Calculated properties

formula & space group & system & method & remark & compression modulus [GPa] & measured \\
\hline
scheelite-type WBaO4 & #88 & - & PBE+D3, under hydrostatic pressure & - & 60 & bulk modulus = 57 GPa \\
rock-salt BaSe & - & - & BLYP & - & 32 & bulk modulus = 43 GPa (high-pressure x-ray diffraction) \\
hexagonal titanium aluminum nitride Ti2AlN & #194 & - & revTPSS & - & 166 & bulk modulus = 169 GPa (powder, synchrotron X-ray diffraction in a diamond anvil cell to about 50 GPa) \\
wolframite TaInO4 & #13 & - & revTPSS & - & 177 & bulk modulus = 179 GPa (powder, X-ray diffraction under pressure) \\
ZrGeO4 & I41/a & - & HSE06+D3 & - & 242 & bulk modulus = 238 GPa \\
CsCl-type CdTm & #221 & - & rVV10 & - & 62 & - \\
thenardite-type Cd2SiO4 & - & - & revPBE, Reuss's bound, as under hydrostatic pressure & - & 88 & bulk modulus = 119.5 GPa (thenardite structure, high-pressure structure refinement) \\
CsCl-type ZnTm & - & - & BEEF-vdW & - & 65 & bulk modulus = 70.7 GPa (300 K) \\
alpha-As2Te3 & C2/m & - & optB88-vdW, Reuss's bound, as under hydrostatic pressure & - & 23 & bulk modulus = 24 GPa (powder, high-pressure X-ray diffraction) \\
Mn3Al2Si3O12 & Ia-3d & - & r2SCAN meta-GGA & - & 179 & bulk modulus = 178.8 GPa (spessartite, garnet, single crystal, 298 K, adiabatic, 95 mol% spessartite) \\
monoclinic BeAlSiO5H & #14 & - & DFT (PBE) & - & 143 & bulk modulus = 159 GPa (euclase, single crystal, isothermal, pressure derivative assumed 4, static compression) \\
gallium phosphide GaP & - & - & r2SCAN meta-GGA & - & 88 & bulk modulus = 87.4 GPa (zincblende, EXAFS) \\
perovskite MgKF3 & #221 & - & rev-vdW-DF2 & - & 71 & bulk modulus = 75.11 GPa (cubic perovskite, 293 K, adiabatic, from single-crystal elastic constants, ultrasonic pulse) \\
tellurobismuthite (Bi2Te3) & - & - & r²SCANh & - & 20 & bulk modulus = 28.1 GPa (powder, equation-of-state fit below 3.2 GPa) \\
cubic lithium oxide Li2O & #225 & with r2SCAN cell and atomic positions & AFQMC, under hydrostatic pressure & in a supercell of 12 atoms, carried to the infinite crystal by the RPA & 88 & bulk modulus = 90 GPa (anti-fluorite) \\
aluminate sodalite WAl6Ca4O16 & #217 & - & PBE0 & - & 89 & WAl6Ca4O16 (sodalite type): bulk modulus = 59 GPa \\
alpha-WC & - & - & optB86b-vdW & - & 396 & bulk modulus = 443 GPa (α-WC) \\
InTi2C MAX phase & - & - & BEEF-vdW & - & 125 & bulk modulus = 148 GPa (MAX phase) \\
calcite CaCO3 & R-3c & - & revTPSS & - & 75 & bulk modulus = 76.8 GPa (calcite) \\
cubic BaTiO3 & Pm-3m & - & r²SCANh & - & 188 & bulk modulus = 200 GPa (cubic perovskite) \\
rock-salt TiC & #225 & - & revPBE & - & 243 & bulk modulus = 242 GPa (NaCl structure, from elastic constants) \\
skutterudite RhSb3 & - & - & r²SCAN+rVV10 & - & 102 & bulk modulus = 95 GPa (skutterudite) \\
cubic niobium nitride NbN & #225 & - & BEEF-vdW & - & 300 & bulk modulus = 292 GPa (single crystal, from measured single-crystal elastic constants) \\
2H-SnS2 & P-3m1 & - & r2SCAN meta-GGA & - & 25 & bulk modulus = 27.9 GPa \\